Calculated properties

HSEsol gives monoclinic ordered Hf₀.₅Ti₀.₅S₂ (P2/m, no. 10) (remark: doubtful: the step to a band edge, which was taken from another method's bands, may not hold here) a calculated E_g^dir of 0.977 eV.
When Mg0.5Zn0.5O (alloy, P63mc) is measured, the band gap is 4.5 eV (film). HSE06 gives a (110)-oriented surface of tetragonal ordered Mg₀.₅Zn₀.₅O (P4/mmm, no. 123) (17.0 Å thick) a calculated E_g^dir of 4.406 eV.
When bulk CuCl (F-43m) is measured, the band gap is 3.4 eV (0 K). HSEsol predicts that a (110)-oriented surface of zinc-blende CuCl (F-43m, no. 216) (9.6 Å thick) (remark: doubtful: the cells may differ in a second way, such as a distortion that only some of them made, so their differences needn't come from the stated change) has a calculated E_g^dir of 2.659 eV.
In experiments on bulk SiO2 (P42/mnm), the optical gap is 8.75 eV (single crystal, 290 K, optical absorption threshold). rVV10 gives a (101)-oriented surface of stishovite (SiO₂) (P4₂/mnm, no. 136) (9.0 Å thick) a calculated E_g^dir of 3.723 eV.
HSE06@PBE gives the (11-20) surface of alpha-LiAlO2 (R-3m) (4.2 Å film) a calculated E_g^dir of 4.153 eV.
HSE06@PBE gives the (100) surface of InGaAlN3 (P21) (14.7 Å film) a calculated E_g^dir of 2.625 eV.
r2SCAN+rVV10 predicts that a 2D form of monoclinic Bi₂Sb₂S₃Te₃ (Cm, no. 8) (layer number N = 1) has a calculated E_g^dir of 1.324 eV.
Experimentally, bulk SnO2 (P42/mnm) has a band gap of 3.5 eV (approximate). r2SCAN predicts that the (10-10) surface of SnO2 (P3121) (10.6 Å film) has a calculated E_g^dir of 1.751 eV.
As measured, bulk Sb2SeTe2 (alloy, R-3m) has a band gap of 0.24 eV (300 K, infrared transmission). RPBE+D3(BJ) predicts that a sheet of Sb2SeTe2 (R3m) (1 layer) has a calculated E_g^dir of 0.979 eV.
In the lab, bulk GeS (Pnma) shows a smallest direct gap of 1.6 eV (single crystal, room-temperature absorption). PBE gives a sheet of orthorhombic GeS (Pnma) (1 layer) a calculated E_g^dir of 1.901 eV.
HSE06@PBE predicts that a (110)-oriented surface of tetragonal MgPb₂SeTe₂ (I4mm, no. 107) (12.6 Å thick) has a calculated E_g^dir of 1.792 eV.
PBE gives a (010)-oriented surface of monoclinic Bi₂Sb₂STe₅ (Cm, no. 8) (8.5 Å thick) a calculated E_g^dir of 0.894 eV.